Relaxed structures from a DFT study of Ca on C's site in Si2CN4 (Aea2)

They can include metastable forms and reference structures, such as a clean host or a free molecule. Learned potentials proposed many of the starting structures, and made any amorphous part.

A periodic cell (11 C, 1 Ca, 48 N and 24 Si atoms), relaxed in DD-RSH-CAM:
84
Lattice="10.9346 0 0 5.4673 -6.963 -7.2743 5.4673 6.963 -7.2743" pbc="T T T"
C 16.396 0.002 -14.341
Ca 10.933 -0.008 -12.183
N 13.964 -1.208 -11.892
C 13.701 -0.053 -11.892
C 19.095 0.054 -11.895
N 18.831 1.208 -11.896
N 19.506 -1.078 -11.836
N 13.287 1.077 -11.836
Si 7.647 -4.177 -9.7
Si 13.116 -4.133 -9.7
Si 15.9 -2.869 -9.666
Si 10.363 -2.843 -9.673
Si 11.496 2.847 -9.672
Si 16.894 2.869 -9.666
Si 8.742 4.136 -9.7
Si 14.212 4.179 -9.7
N 10.747 -1.174 -9.5
N 16.292 -1.197 -9.486
C 16.397 0 -9.495
N 11.112 1.18 -9.484
N 16.502 1.197 -9.484
C 10.93 0.003 -9.423
N 7.51 3.184 -8.952
N 17.055 -3.935 -8.939
N 11.607 -3.755 -8.933
N 8.852 -3.198 -8.936
N 14.35 -3.184 -8.95
N 13.007 3.202 -8.935
N 10.252 3.76 -8.934
N 15.738 3.935 -8.939
Si 5.882 -4.625 -7.291
Si 11.421 -4.13 -7.263
Si 8.614 -2.873 -7.257
Si 14.224 -2.844 -7.269
Si 7.635 2.845 -7.271
Si 13.244 2.874 -7.256
Si 10.437 4.133 -7.264
Si 15.978 4.625 -7.292
C 8.054 -0.027 -7.054
C 13.804 0.028 -7.054
N 5.316 -6.214 -6.979
N 11.103 -5.781 -7.04
N 8.238 -1.212 -7.035
N 13.99 -1.157 -7.039
N 7.87 1.158 -7.042
N 13.619 1.213 -7.04
N 10.754 5.784 -7.043
N 5.605 6.213 -6.985
N 7.45 -3.947 -6.542
N 12.916 -3.701 -6.509
N 15.68 -3.419 -6.528
N 10.167 -3.201 -6.522
N 11.691 3.203 -6.523
N 6.179 3.418 -6.529
N 8.942 3.703 -6.51
N 14.409 3.948 -6.544
Si 7.645 -4.192 -4.864
Si 4.944 -2.86 -4.914
Si 10.355 -2.807 -4.858
Si 11.505 2.81 -4.859
Si 5.979 2.862 -4.915
Si 14.213 4.192 -4.866
Si 13.091 -4.075 -4.847
N 5.304 -1.188 -4.78
C 5.462 0.001 -4.794
N 5.619 1.191 -4.781
Si 8.768 4.074 -4.847
N 10.627 -1.151 -4.659
C 10.93 0.002 -4.672
N 11.232 1.156 -4.656
N 6.145 -3.806 -4.087
N 11.604 -3.712 -4.077
N 8.874 -3.254 -4.091
N 3.442 -3.207 -4.099
N 7.482 3.209 -4.099
N 12.985 3.257 -4.09
N 10.255 3.713 -4.077
N 4.778 3.808 -4.087
N 8.304 -1.164 -2.263
C 2.773 -0.015 -2.255
C 8.152 0.017 -2.254
N 2.626 1.167 -2.27
N 2.95 -1.192 -2.217
N 7.969 1.194 -2.222

A periodic cell (11 C, 1 Ca, 48 N and 24 Si atoms, charge -1, net moment 1 μB), relaxed in DD-RSH-CAM:
84
Lattice="10.9346 0 0 5.4673 -6.963 -7.2743 5.4673 6.963 -7.2743" pbc="T T T"
C 16.37 0.018 -14.34
Ca 10.936 -0.128 -12.479
N 19.423 -1.125 -12.05
N 13.953 -1.076 -11.979
C 19.118 0.022 -11.946
C 13.711 0.086 -11.935
N 13.326 1.222 -11.874
N 18.924 1.2 -11.813
Si 11.413 2.868 -9.757
Si 13.12 -4.114 -9.739
Si 7.696 -4.034 -9.748
Si 10.384 -2.904 -9.653
Si 15.876 -2.798 -9.696
N 10.78 -1.194 -9.682
N 11.007 1.187 -9.723
Si 16.935 2.861 -9.689
Si 8.714 4.224 -9.728
C 10.893 -0.002 -9.631
Si 14.189 4.16 -9.637
N 16.142 -1.132 -9.492
C 16.365 0.038 -9.525
N 16.574 1.212 -9.536
N 14.372 -3.22 -8.954
N 7.527 3.224 -8.994
N 12.916 3.173 -8.978
N 10.207 3.794 -8.957
N 11.667 -3.732 -8.876
N 17.134 -3.683 -8.945
N 8.893 -3.134 -8.867
N 15.706 3.779 -8.883
Si 7.756 2.716 -7.36
Si 5.996 -4.104 -7.264
Si 14.197 -2.856 -7.284
N 13.022 0.998 -7.294
N 8.529 1.208 -7.32
Si 12.976 2.68 -7.328
Si 10.359 4.166 -7.287
Si 11.48 -4.136 -7.227
Si 8.757 -2.776 -7.22
C 13.405 -0.122 -7.183
N 13.742 -1.252 -7.054
C 8.477 0.032 -7.143
Si 15.867 3.731 -7.148
N 10.722 5.804 -7.07
N 11.078 -5.767 -7.012
N 5.52 -5.659 -6.9
N 8.467 -1.141 -6.942
N 6.222 2.662 -6.698
N 14.287 3.366 -6.553
N 12.997 -3.817 -6.495
N 7.519 -3.684 -6.496
N 10.267 -3.167 -6.474
N 15.711 -3.091 -6.535
N 11.553 3.208 -6.531
N 8.841 3.817 -6.543
N 5.221 4.689 -5.786
Si 5.966 3.019 -4.958
Si 14.449 4.139 -4.992
Si 4.924 -2.672 -4.879
Si 8.738 4.191 -4.876
Si 13.142 -4.111 -4.818
Si 7.646 -4.046 -4.842
Si 10.409 -2.746 -4.814
Si 11.507 2.909 -4.834
N 5.228 -1.067 -4.599
N 10.726 -1.101 -4.594
C 5.536 0.109 -4.616
C 10.962 0.074 -4.61
N 5.846 1.244 -4.575
N 11.198 1.24 -4.59
N 6.138 -3.66 -4.117
N 11.637 -3.697 -4.076
N 3.434 -3.139 -4.112
N 7.462 3.37 -4.102
N 12.984 3.37 -4.118
N 10.222 3.807 -4.1
N 8.907 -3.169 -4.048
N 4.638 3.416 -3.872
C 2.732 0.083 -2.258
N 7.997 1.191 -2.32
N 2.568 1.261 -2.255
N 2.89 -1.106 -2.211
C 8.185 0.018 -2.243
N 8.362 -1.162 -2.132

A periodic cell (11 C, 1 Ca, 48 N and 24 Si atoms, charge -2), relaxed in DD-RSH-CAM:
84
Lattice="10.9346 0 0 5.4673 -6.963 -7.2743 5.4673 6.963 -7.2743" pbc="T T T"
C 16.368 0.025 -14.34
Ca 10.996 -0.098 -12.611
N 19.419 -1.127 -12.075
N 13.943 -1.065 -11.981
C 19.118 0.019 -11.954
C 13.721 0.103 -11.915
N 13.379 1.247 -11.824
N 18.887 1.187 -11.795
Si 11.411 2.87 -9.76
Si 13.117 -4.106 -9.737
Si 7.679 -4.037 -9.739
Si 15.884 -2.812 -9.682
N 11.009 1.192 -9.724
Si 16.938 2.859 -9.69
Si 8.715 4.228 -9.734
Si 10.373 -2.897 -9.637
N 10.761 -1.187 -9.635
C 10.884 0.002 -9.629
Si 14.188 4.163 -9.635
N 16.137 -1.132 -9.497
C 16.364 0.036 -9.525
N 16.576 1.211 -9.531
N 14.368 -3.216 -8.954
N 7.53 3.223 -8.996
N 12.914 3.178 -8.974
N 10.205 3.795 -8.953
N 11.664 -3.727 -8.871
N 17.128 -3.7 -8.945
N 8.883 -3.141 -8.856
N 15.704 3.771 -8.881
Si 7.761 2.718 -7.362
Si 14.218 -2.862 -7.277
N 12.999 0.996 -7.297
N 8.554 1.221 -7.324
Si 12.967 2.677 -7.326
Si 10.353 4.172 -7.285
Si 5.966 -4.245 -7.245
Si 11.483 -4.126 -7.221
Si 8.739 -2.784 -7.21
C 13.377 -0.129 -7.193
C 8.5 0.042 -7.151
N 13.701 -1.262 -7.073
Si 15.864 3.705 -7.148
N 10.721 5.811 -7.071
N 11.078 -5.761 -7.013
N 8.495 -1.13 -6.954
N 5.605 -5.759 -6.934
N 6.229 2.645 -6.704
N 15.733 -3.043 -6.554
N 14.281 3.35 -6.551
N 13.002 -3.819 -6.492
N 7.506 -3.659 -6.481
N 10.267 -3.162 -6.469
N 11.548 3.217 -6.527
N 8.837 3.826 -6.539
N 5.218 4.643 -5.774
Si 5.955 3.035 -4.959
Si 14.456 4.14 -4.989
Si 4.93 -2.668 -4.901
Si 8.731 4.206 -4.87
Si 13.151 -4.122 -4.818
Si 7.64 -4.036 -4.849
Si 10.409 -2.744 -4.81
Si 11.504 2.922 -4.828
N 5.21 -1.058 -4.567
N 10.737 -1.097 -4.591
C 5.519 0.117 -4.604
C 10.964 0.08 -4.61
N 11.19 1.248 -4.598
N 5.829 1.254 -4.576
N 11.641 -3.694 -4.075
N 6.144 -3.637 -4.107
N 3.441 -3.146 -4.114
N 7.457 3.374 -4.101
N 12.982 3.378 -4.116
N 10.216 3.815 -4.097
N 8.908 -3.155 -4.044
N 4.634 3.421 -3.853
C 2.738 0.082 -2.276
N 7.983 1.192 -2.326
N 2.603 1.259 -2.315
N 2.886 -1.11 -2.208
C 8.185 0.022 -2.235
N 8.365 -1.157 -2.121

A periodic cell (11 C, 1 Ca, 48 N and 24 Si atoms, charge +4), relaxed in DD-RSH-CAM with forces of up to 0.11 eV/Å left:
84
Lattice="10.9346 0 0 5.4673 -6.963 -7.2743 5.4673 6.963 -7.2743" pbc="T T T"
C 16.392 0.012 -14.33
Ca 11 -0.195 -12.232
N 19.625 -1.12 -12.13
N 13.177 1.119 -12.09
C 13.667 0.01 -11.983
C 19.139 -0.007 -12.012
N 13.91 -1.142 -11.868
N 18.856 1.131 -11.883
N 10.881 -1.157 -9.754
Si 13.158 -4.184 -9.693
Si 7.726 -4.1 -9.721
Si 10.443 -2.818 -9.718
Si 15.855 -2.789 -9.726
Si 16.943 2.79 -9.729
Si 11.414 2.862 -9.692
Si 14.137 4.122 -9.723
Si 8.694 4.206 -9.697
N 16.17 -1.166 -9.469
C 10.929 0.026 -9.541
C 16.401 0.002 -9.481
N 10.982 1.212 -9.536
N 16.631 1.171 -9.445
N 17.136 -3.697 -8.984
N 8.936 -3.118 -8.961
N 12.926 3.154 -8.954
N 15.66 3.701 -8.992
N 11.653 -3.755 -8.947
N 14.382 -3.235 -8.937
N 7.48 3.244 -8.94
N 10.204 3.815 -8.943
Si 15.702 3.855 -7.358
Si 11.437 -4.161 -7.281
Si 6.152 -3.887 -7.35
Si 14.099 -2.843 -7.31
Si 8.823 -2.713 -7.295
Si 13.028 2.711 -7.3
Si 7.771 2.84 -7.319
Si 10.418 4.188 -7.27
N 8.473 -1.079 -7.1
C 13.672 -0.072 -7.071
C 8.189 0.07 -7.066
N 13.374 1.074 -7.12
N 11.021 -5.764 -7.048
N 13.987 -1.225 -6.985
N 7.888 1.227 -6.99
N 10.826 5.788 -7.001
N 4.979 -4.836 -6.478
N 12.96 -3.821 -6.525
N 7.565 -3.639 -6.523
N 15.652 -3.367 -6.47
N 10.279 -3.136 -6.522
N 11.576 3.149 -6.524
N 6.206 3.342 -6.477
N 14.294 3.62 -6.527
N 8.893 3.829 -6.522
N 5.943 4.794 -6.48
Si 7.655 -4.114 -4.865
Si 13.097 -4.146 -4.85
Si 14.194 4.115 -4.88
Si 4.897 -2.801 -4.769
Si 10.397 -2.791 -4.841
N 5.277 -1.185 -4.796
C 5.461 -0.01 -4.792
N 5.645 1.167 -4.794
Si 6.023 2.778 -4.769
Si 11.459 2.795 -4.844
Si 8.76 4.139 -4.846
N 10.667 -1.161 -4.555
C 10.932 0.001 -4.581
N 11.198 1.164 -4.558
N 6.142 -3.753 -4.096
N 11.617 -3.762 -4.101
N 8.892 -3.253 -4.096
N 3.406 -3.225 -4.079
N 7.511 3.222 -4.081
N 12.962 3.264 -4.096
N 4.78 3.753 -4.119
N 10.238 3.759 -4.098
N 2.895 -1.119 -2.266
N 8.375 -1.217 -2.156
C 8.183 -0.039 -2.227
C 2.734 0.061 -2.234
N 7.991 1.137 -2.247
N 2.571 1.242 -2.151

A periodic cell (11 C, 1 Ca, 48 N and 24 Si atoms, charge +3, net moment 1 μB), relaxed in DD-RSH-CAM with forces of up to 0.18 eV/Å left:
84
Lattice="10.9346 0 0 5.4673 -6.963 -7.2743 5.4673 6.963 -7.2743" pbc="T T T"
C 16.386 0.005 -14.33
Ca 11.169 -0.695 -12.157
N 19.634 -1.111 -12.075
C 13.683 0.024 -11.968
C 19.169 0.011 -11.998
N 13.242 1.143 -12.05
N 13.86 -1.15 -11.866
N 18.846 1.139 -11.892
Si 13.15 -4.172 -9.69
Si 7.707 -4.109 -9.726
Si 10.428 -2.832 -9.697
Si 15.846 -2.778 -9.728
N 10.863 -1.168 -9.688
Si 16.925 2.809 -9.716
Si 11.413 2.859 -9.688
Si 14.147 4.13 -9.717
Si 8.686 4.191 -9.693
N 16.164 -1.161 -9.456
C 10.932 0.022 -9.491
C 16.393 0.009 -9.485
N 11.03 1.201 -9.46
N 16.618 1.175 -9.468
N 17.124 -3.689 -8.981
N 8.922 -3.147 -8.953
N 12.925 3.173 -8.962
N 15.644 3.701 -8.983
N 11.645 -3.761 -8.937
N 14.371 -3.213 -8.937
N 7.474 3.234 -8.946
N 10.198 3.807 -8.946
Si 11.442 -4.163 -7.273
Si 6.13 -3.874 -7.345
Si 14.092 -2.814 -7.308
Si 8.808 -2.733 -7.29
Si 7.716 2.846 -7.304
Si 13.06 2.761 -7.303
Si 15.765 3.971 -7.339
Si 10.404 4.17 -7.274
N 8.462 -1.107 -7.103
C 13.666 -0.035 -7.073
C 8.205 0.053 -7.084
N 13.4 1.118 -7.115
N 11.051 -5.773 -7.034
N 13.946 -1.197 -6.991
N 7.939 1.213 -7.027
N 10.782 5.786 -7.017
N 6.015 4.835 -6.576
N 4.91 -4.796 -6.511
N 12.955 -3.794 -6.517
N 7.549 -3.658 -6.523
N 15.643 -3.307 -6.479
N 10.267 -3.156 -6.52
N 11.596 3.174 -6.524
N 6.209 3.255 -6.471
N 14.31 3.673 -6.543
N 8.9 3.792 -6.516
Si 7.644 -4.104 -4.859
Si 11.464 2.811 -4.85
Si 8.753 4.139 -4.854
Si 14.207 4.13 -4.894
Si 13.094 -4.143 -4.844
Si 4.888 -2.795 -4.764
Si 10.396 -2.788 -4.845
N 5.252 -1.18 -4.762
Si 6.022 2.787 -4.796
C 5.457 -0.006 -4.726
N 5.663 1.164 -4.681
N 10.696 -1.157 -4.585
C 10.93 0.013 -4.603
N 11.164 1.182 -4.576
N 6.13 -3.756 -4.095
N 11.608 -3.76 -4.098
N 3.398 -3.222 -4.077
N 8.883 -3.225 -4.104
N 7.506 3.236 -4.073
N 12.974 3.262 -4.105
N 4.791 3.775 -4.106
N 10.24 3.775 -4.102
N 2.908 -1.125 -2.271
N 8.378 -1.199 -2.174
C 2.718 0.048 -2.24
C 8.194 -0.021 -2.227
N 2.531 1.228 -2.166
N 8.011 1.156 -2.232

A periodic cell (11 C, 1 Ca, 48 N and 24 Si atoms, charge -2), relaxed in DD-RSH-CAM:
84
Lattice="10.9346 0 0 5.4673 -6.963 -7.2743 5.4673 6.963 -7.2743" pbc="T T T"
C 16.367 -0.026 -14.319
N 19.285 -1.255 -11.859
C 19.103 -0.08 -11.919
N 18.904 1.101 -11.925
N 13.953 -1.284 -11.735
C 13.594 -0.159 -11.566
N 13.276 0.966 -11.338
Si 10.467 -2.839 -9.791
N 11.024 -1.235 -9.773
Si 13.12 -4.268 -9.679
Si 15.856 -2.916 -9.655
Si 16.837 2.753 -9.687
Si 14.089 3.976 -9.733
Si 8.645 4.13 -9.68
Si 7.708 -4.055 -9.634
C 10.974 -0.054 -9.601
Si 11.338 2.758 -9.633
N 16.134 -1.256 -9.487
C 16.398 -0.091 -9.488
N 16.662 1.071 -9.469
N 10.933 1.125 -9.414
N 8.953 -3.034 -9.009
N 15.566 3.606 -8.958
N 11.614 -3.833 -8.946
N 14.356 -3.33 -8.907
N 12.845 3.121 -8.894
N 7.394 3.244 -8.937
N 10.128 3.735 -8.88
N 17.121 -3.779 -8.85
Ca 6.029 -6.339 -7.652
Si 8.877 -2.282 -7.406
N 9.498 -0.668 -7.449
Si 11.39 -4.151 -7.269
Si 14.172 -2.89 -7.25
C 8.8 0.295 -7.288
Si 7.607 2.852 -7.269
Si 15.824 4.212 -7.28
Si 13.068 2.743 -7.241
Si 10.347 4.113 -7.213
Si 6.39 -3.386 -7.1
N 13.715 -1.265 -7.133
C 13.543 -0.087 -7.103
N 8.138 1.264 -7.094
N 16.169 5.754 -7.096
N 11.034 -5.804 -7.028
N 13.359 1.086 -7.036
N 10.766 5.749 -7.027
N 7.362 -2.104 -6.844
N 12.923 -3.832 -6.505
N 10.167 -3.185 -6.549
N 15.674 -3.154 -6.465
N 6.096 3.061 -6.542
N 11.551 3.112 -6.467
N 14.298 3.643 -6.506
N 8.83 3.806 -6.473
N 7.063 -4.746 -6.367
Si 10.234 -2.955 -4.855
Si 5.975 2.712 -4.892
Si 14.185 4.068 -4.872
Si 7.461 -4.469 -4.786
Si 13.047 -4.224 -4.835
Si 4.844 -2.869 -4.78
Si 11.451 2.689 -4.799
Si 8.708 4.052 -4.783
C 5.407 -0.086 -4.558
C 10.845 -0.135 -4.584
N 11.166 1.023 -4.561
N 5.682 1.071 -4.593
N 10.536 -1.285 -4.535
N 5.105 -1.232 -4.442
N 11.524 -3.865 -4.105
N 8.755 -3.436 -4.12
N 3.318 -3.255 -4.06
N 7.469 3.095 -4.072
N 12.949 3.138 -4.054
N 4.749 3.637 -4.127
N 6.034 -3.822 -3.999
N 10.207 3.597 -4.033
N 8.228 -1.318 -2.348
C 8.121 -0.14 -2.273
N 2.908 -1.144 -2.237
C 2.766 0.037 -2.212
N 8.022 1.056 -2.167
N 2.547 1.213 -2.084

A periodic cell (12 C, 48 N and 24 Si atoms), relaxed in DD-RSH-CAM with forces of up to 0.17 eV/Å left:
84
Lattice="10.9346 0 0 5.4673 -6.963 -7.2743 5.4673 6.963 -7.2743" pbc="T T T"
C 10.935 0.002 -14.33
C 16.411 -0.013 -14.335
N 13.855 -1.177 -11.896
N 19.328 -1.177 -11.881
C 13.672 0.001 -11.913
C 19.135 -0.001 -11.901
N 13.488 1.179 -11.89
N 18.94 1.175 -11.88
Si 7.67 -4.151 -9.679
Si 13.142 -4.147 -9.679
Si 10.406 -2.824 -9.679
Si 15.875 -2.816 -9.677
Si 11.47 2.811 -9.678
Si 16.932 2.819 -9.679
Si 8.735 4.139 -9.676
Si 14.202 4.146 -9.676
N 10.739 -1.182 -9.457
N 16.211 -1.175 -9.453
C 10.941 -0.008 -9.483
C 16.398 0.002 -9.483
N 11.144 1.166 -9.469
N 16.584 1.179 -9.471
N 11.637 -3.765 -8.921
N 17.104 -3.76 -8.919
N 8.903 -3.212 -8.922
N 14.371 -3.203 -8.922
N 7.502 3.198 -8.92
N 12.973 3.199 -8.919
N 10.236 3.745 -8.916
N 15.706 3.762 -8.919
Si 11.471 -4.157 -7.255
Si 5.998 -4.144 -7.252
Si 8.735 -2.825 -7.257
Si 14.199 -2.819 -7.255
Si 7.67 2.812 -7.252
Si 13.144 2.814 -7.251
Si 10.408 4.133 -7.25
Si 15.872 4.148 -7.252
C 8.203 -0.007 -7.061
C 13.67 -0.003 -7.055
N 5.658 -5.784 -7.032
N 11.139 -5.8 -7.041
N 8.411 -1.18 -7.042
N 13.852 -1.18 -7.04
N 7.995 1.167 -7.041
N 13.488 1.175 -7.029
N 10.749 5.775 -7.039
N 16.21 5.789 -7.038
N 7.5 -3.756 -6.495
N 12.972 -3.763 -6.495
N 10.234 -3.222 -6.498
N 15.702 -3.202 -6.495
N 6.168 3.204 -6.495
N 11.638 3.19 -6.491
N 8.903 3.75 -6.495
N 14.369 3.762 -6.492
Si 7.676 -4.144 -4.83
Si 13.14 -4.146 -4.827
Si 4.941 -2.819 -4.828
Si 10.408 -2.82 -4.836
Si 6 2.817 -4.829
Si 11.464 2.814 -4.822
Si 8.733 4.145 -4.83
Si 14.2 4.145 -4.826
N 10.755 -1.176 -4.664
N 5.277 -1.177 -4.611
C 5.47 -0.001 -4.634
C 10.936 0.001 -4.636
N 5.662 1.175 -4.616
N 11.116 1.18 -4.568
N 6.173 -3.761 -4.07
N 11.638 -3.755 -4.07
N 3.438 -3.206 -4.069
N 8.906 -3.201 -4.07
N 7.503 3.204 -4.07
N 12.97 3.201 -4.07
N 4.769 3.757 -4.071
N 10.238 3.769 -4.071
N 2.941 -1.181 -2.181
N 8.393 -1.178 -2.188
C 2.736 -0.006 -2.206
C 8.204 -0.001 -2.211
N 2.53 1.167 -2.189
N 8.015 1.175 -2.193

A periodic cell (11 C, 1 Ca, 48 N and 24 Si atoms, charge +2), relaxed in HSE06 with forces of up to 0.11 eV/Å left:
84
Lattice="10.9346 0 0 5.4673 -6.963 -7.2743 5.4673 6.963 -7.2743" pbc="T T T"
C 16.436 -0.028 -14.305
N 10.955 -0.197 -13.774
N 13.821 -1.172 -11.857
C 13.674 0.017 -11.895
C 19.127 0.006 -11.857
N 13.528 1.206 -11.89
N 19.284 -1.184 -11.838
N 18.97 1.193 -11.835
Si 7.674 -4.147 -9.689
Si 13.154 -4.11 -9.695
Si 10.42 -2.831 -9.687
Si 15.862 -2.747 -9.701
Si 11.473 2.783 -9.69
Si 16.946 2.832 -9.705
Si 8.766 4.118 -9.684
Si 14.188 4.113 -9.702
N 10.772 -1.215 -9.389
N 16.293 -1.162 -9.38
C 10.956 -0.03 -9.438
C 16.426 0.03 -9.429
N 11.141 1.154 -9.431
N 16.565 1.218 -9.421
N 17.052 -3.802 -8.966
N 15.717 3.808 -8.956
N 11.636 -3.825 -8.949
N 8.905 -3.236 -8.935
N 14.369 -3.153 -8.931
N 7.504 3.226 -8.932
N 12.981 3.183 -8.926
N 10.258 3.747 -8.929
Si 11.483 -4.174 -7.266
Si 8.758 -2.807 -7.272
Si 14.187 -2.785 -7.252
Si 7.683 2.826 -7.265
Si 10.415 4.127 -7.257
Si 15.848 4.089 -7.28
N 16.199 5.962 -7.318
Si 6.005 -4.066 -7.239
Si 13.137 2.817 -7.248
N 8.4 -1.176 -7.052
C 8.196 0.006 -7.064
N 11.135 -5.803 -7.011
N 13.82 -1.166 -6.996
C 13.689 0.024 -7.006
N 7.995 1.188 -7.026
N 13.553 1.215 -6.956
N 10.809 5.748 -7.012
N 12.995 -3.79 -6.518
N 7.519 -3.747 -6.511
N 10.262 -3.198 -6.524
N 15.708 -3.145 -6.498
N 11.618 3.14 -6.495
N 6.172 3.252 -6.507
N 8.897 3.786 -6.512
N 14.35 3.832 -6.514
Si 10.41 -2.836 -4.861
Si 7.673 -4.138 -4.839
Si 13.154 -4.143 -4.84
Si 4.948 -2.794 -4.815
Si 6.009 2.832 -4.832
Si 11.464 2.833 -4.819
Si 8.734 4.173 -4.845
Si 14.203 4.163 -4.819
N 10.774 -1.163 -4.651
N 5.325 -1.172 -4.56
C 5.486 0.015 -4.611
C 10.919 0.018 -4.612
N 5.651 1.203 -4.597
N 11.043 1.208 -4.371
N 6.163 -3.782 -4.085
N 11.64 -3.752 -4.094
N 3.433 -3.173 -4.082
N 8.896 -3.16 -4.099
N 7.526 3.191 -4.09
N 12.996 3.155 -4.088
N 4.786 3.791 -4.09
N 10.253 3.821 -4.09
N 3.006 -1.164 -2.161
N 8.383 -1.173 -2.177
C 2.715 -0.015 -2.156
C 8.188 0.005 -2.21
N 8.231 1.219 -2.158
N 2.274 1.123 -2.084
Ca 10.753 0.711 -1.826

A periodic cell (11 C, 1 Ca, 48 N and 24 Si atoms), relaxed in HSE06:
84
Lattice="10.9346 0 0 5.4673 -6.963 -7.2743 5.4673 6.963 -7.2743" pbc="T T T"
C 16.397 0.001 -14.343
C 10.93 0.001 -14.243
N 14.012 -1.162 -11.865
N 19.128 -1.227 -11.853
C 13.833 0.032 -11.881
C 18.961 -0.032 -11.882
N 13.66 1.226 -11.86
N 18.785 1.162 -11.873
Si 15.882 -2.868 -9.777
Si 16.911 2.865 -9.776
Si 7.639 -4.208 -9.723
Si 13.082 -4.063 -9.706
Si 10.342 -2.804 -9.717
Si 11.516 2.807 -9.718
Si 8.775 4.064 -9.706
Si 14.22 4.209 -9.725
N 16.269 -1.203 -9.63
C 16.4 -0.003 -9.647
N 16.531 1.198 -9.635
N 10.599 -1.151 -9.488
C 10.93 0.002 -9.504
N 11.261 1.154 -9.483
N 8.859 -3.256 -8.955
N 14.37 -3.189 -8.964
N 7.488 3.19 -8.964
N 12.997 3.262 -8.956
N 17.065 -3.838 -8.948
N 11.59 -3.711 -8.938
N 10.267 3.713 -8.938
N 15.724 3.828 -8.948
Si 8.74 -2.792 -7.285
Si 14.206 -2.824 -7.284
Si 7.652 2.827 -7.283
Si 13.121 2.795 -7.288
Si 15.833 4.119 -7.253
Si 6.025 -4.118 -7.249
Si 11.419 -4.09 -7.248
Si 10.44 4.091 -7.248
N 10.999 -5.754 -7.055
N 8.252 -1.185 -7.109
C 8.142 0.009 -7.093
C 13.718 -0.006 -7.1
N 13.619 1.189 -7.127
N 10.859 5.756 -7.058
N 5.605 -5.77 -7.018
N 13.849 -1.196 -7.044
N 7.998 1.197 -7.048
N 5.319 5.775 -7.045
N 7.55 -3.792 -6.524
N 12.983 -3.8 -6.546
N 15.728 -3.173 -6.526
N 10.274 -3.007 -6.527
N 11.587 3.008 -6.527
N 6.131 3.181 -6.524
N 8.877 3.801 -6.545
N 14.309 3.796 -6.524
Si 13.096 -4.117 -4.856
Si 10.509 -2.319 -4.877
Si 11.352 2.318 -4.877
Si 8.765 4.118 -4.855
Si 7.788 -4.088 -4.838
Si 4.975 -2.832 -4.847
Si 5.948 2.836 -4.846
Si 14.07 4.09 -4.838
N 5.313 -1.189 -4.587
N 11.08 -0.737 -4.563
C 5.461 0.003 -4.614
N 10.777 0.737 -4.571
N 5.607 1.195 -4.582
N 6.224 -3.783 -4.117
N 11.637 -3.535 -4.119
N 3.473 -3.257 -4.102
N 8.935 -2.984 -4.135
N 12.925 2.983 -4.135
N 7.452 3.257 -4.102
N 10.224 3.533 -4.12
N 4.7 3.788 -4.116
Ca 10.927 0.009 -2.472
N 3.05 -1.221 -2.178
C 2.771 -0.063 -2.175
C 8.152 0.064 -2.175
N 7.873 1.222 -2.177
N 8.586 -1.068 -2.11
N 2.341 1.069 -2.108

A periodic cell (11 C, 1 Ca, 48 N and 24 Si atoms, charge +2), relaxed in DD-RSH-CAM:
84
Lattice="10.9346 0 0 5.4673 -6.963 -7.2743 5.4673 6.963 -7.2743" pbc="T T T"
C 16.431 -0.02 -14.33
N 11.031 -0.35 -13.762
N 13.831 -1.16 -11.908
N 19.321 -1.174 -11.873
C 13.668 0.021 -11.931
C 19.135 0.006 -11.892
N 13.507 1.202 -11.919
N 18.951 1.182 -11.879
Si 7.68 -4.141 -9.677
Si 13.155 -4.107 -9.683
Si 10.423 -2.826 -9.681
Si 15.861 -2.744 -9.695
Si 11.466 2.789 -9.683
Si 16.948 2.828 -9.698
Si 8.76 4.123 -9.673
Si 14.187 4.109 -9.689
C 10.953 -0.024 -9.467
C 16.429 0.03 -9.464
N 11.175 1.147 -9.463
N 16.596 1.206 -9.457
N 10.732 -1.195 -9.423
N 16.268 -1.151 -9.422
N 17.069 -3.768 -8.952
N 11.65 -3.792 -8.928
N 8.922 -3.254 -8.918
N 14.384 -3.176 -8.914
N 7.492 3.247 -8.917
N 12.959 3.212 -8.909
N 10.242 3.731 -8.911
N 15.698 3.757 -8.939
Si 11.492 -4.168 -7.254
Si 8.775 -2.798 -7.264
Si 7.68 2.818 -7.259
Si 15.843 4.027 -7.27
N 16.186 5.864 -7.312
Si 6.018 -3.979 -7.227
Si 14.188 -2.775 -7.246
Si 13.117 2.818 -7.241
Si 10.404 4.134 -7.247
N 8.458 -1.158 -7.079
C 8.226 0.01 -7.093
N 7.996 1.179 -7.064
N 11.174 -5.809 -7.041
N 13.819 -1.154 -7.032
C 13.653 0.023 -7.039
N 13.481 1.201 -6.992
N 10.759 5.77 -7.043
N 12.996 -3.768 -6.501
N 7.522 -3.691 -6.486
N 10.262 -3.214 -6.502
N 15.703 -3.105 -6.475
N 6.173 3.216 -6.488
N 11.617 3.175 -6.474
N 8.896 3.765 -6.497
N 14.355 3.781 -6.494
Si 7.676 -4.131 -4.829
Si 13.157 -4.142 -4.831
Si 4.948 -2.781 -4.792
Si 10.414 -2.834 -4.845
Si 6.007 2.824 -4.813
Si 11.457 2.837 -4.806
Si 8.727 4.174 -4.84
Si 14.203 4.158 -4.813
N 10.748 -1.153 -4.649
C 5.488 0.017 -4.585
C 10.914 0.019 -4.605
N 5.668 1.195 -4.573
N 5.312 -1.16 -4.535
N 11.058 1.201 -4.375
N 6.172 -3.761 -4.071
N 11.652 -3.734 -4.077
N 3.44 -3.189 -4.064
N 8.91 -3.181 -4.077
N 7.515 3.213 -4.071
N 12.981 3.183 -4.067
N 4.776 3.77 -4.075
N 10.235 3.803 -4.072
N 8.423 -1.16 -2.202
N 3.008 -1.149 -2.176
C 2.697 -0.014 -2.172
C 8.206 0.007 -2.226
N 8.224 1.215 -2.17
N 2.246 1.116 -2.106
Ca 10.743 0.727 -1.78
